Simulation summary

hexagonal Ba3SeTe2 [P-6m2] (ordered, space group P-6m2, 38% unlike pairs) was studied in PBEsol, where its lattice constant a equals 4.719 Å, its lattice constant c equals 12.33 Å, its density equals 5.212 g/cm³ and its mean distance to the nearest neighbour equals 3.395 Å.
Within PBEsol, cubic AlTi2C4 [Fd-3m] (under an applied pressure of 9 GPa) is found to have a lattice constant a of 8.549 Å, a density of 3.631 g/cm³, a mean distance to the nearest neighbour of 1.998 Å and a mean distance from the C site to its first shell of neighbours of 1.969 Å.
Experimentally, unstrained SrRuO3 (orthorhombic, Pnma) has a density of 6.484 g/cm³. tetragonal perovskite SRO [I4/mcm] (+2% strain applied along the [110] axis) was studied in PBE, where its lattice constant a equals 5.607 Å, its lattice constant c equals 7.991 Å, its density equals 6.259 g/cm³, its mean distance to the nearest neighbour equals 2.118 Å, its shortest distance from O to its first shell of neighbours equals 1.993 Å and its longest distance from O to its first shell of neighbours equals 2.035 Å.
tetragonal SnNiBaTe4 [I-4] (ε_biax = +0.75% in the (001) plane) was studied in PBE, where its lattice constant a equals 9.167 Å, its lattice constant c equals 5.410 Å, its density equals 6.028 g/cm³, its mean distance to the nearest neighbour equals 2.760 Å, its shortest distance from Ni to its first shell of neighbours equals 2.571 Å and its longest distance from Ni to its first shell of neighbours equals 2.705 Å.
Within r2SCAN, tetragonal PbAl2SrO6 [P4/mmm] (under an applied pressure of 2 GPa) is found to have a lattice constant a of 3.773 Å, a lattice constant c of 7.447 Å, a density of 6.965 g/cm³, a mean distance to the nearest neighbour of 2.026 Å and a mean distance from the Al site to its 6 nearest neighbours of 1.879 Å.
Li4ZnCd3As4 [P-43m] (at 4 GPa) was studied in PBE, where its lattice constant a equals 6.103 Å, its density equals 5.334 g/cm³, its mean distance to the nearest neighbour equals 2.609 Å, its shortest distance from Zn to its first shell of neighbours equals 2.538 Å, its longest distance from Zn to its first shell of neighbours equals 2.538 Å and its change in volume equals -6.844 %.
Within LDA, monoclinic TiZrHf2N4 [Cm] (ε_biax = -3% in the (001) plane) is found to have a lattice constant a of 10.04 Å, a lattice constant b of 3.033 Å, a lattice constant c of 5.554 Å, a density of 11.03 g/cm³, a mean distance to the nearest neighbour of 2.142 Å and a shortest distance from Hf to its first shell of neighbours of 2.144 Å.
Within PBE, tetragonal AlZnNi6C2 [P4/mmm] is found to have a lattice constant a of 3.771 Å, a lattice constant c of 7.555 Å, a density of 7.242 g/cm³ and a mean distance to the nearest neighbour of 2.035 Å.
orthorhombic VCaCsF6 [Imma] was studied in PBE+U, where its lattice constant a equals 7.863 Å, its lattice constant b equals 7.941 Å and its lattice constant c equals 10.87 Å.
monoclinic TiHfI8 [P2] (+0.5% strain applied along the [010] axis) was studied in PBE+D3(BJ), where its lattice constant a equals 6.891 Å, its lattice constant b equals 8.281 Å, its lattice constant c equals 7.046 Å, its density equals 5.392 g/cm³, its mean distance to the nearest neighbour equals 2.713 Å and its shortest distance from I to its first shell of neighbours equals 2.583 Å.
cubic Zn2Ta [Fd-3m] was studied in PBE, where its lattice constant a equals 7.103 Å, its density equals 11.55 g/cm³ and its mean distance to the nearest neighbour equals 2.656 Å.
Experiment gives Na3OI (Pm-3m) a = 4.689 Å (295 K, powder X-ray diffraction). Within PBE, antiperovskite Na3OI is found to have a lattice constant a of 4.739 Å, a density of 3.306 g/cm³, a mean distance to the nearest neighbour of 2.566 Å, a shortest distance from Na to its first shell of neighbours of 2.369 Å and a longest distance from Na to its first shell of neighbours of 2.369 Å.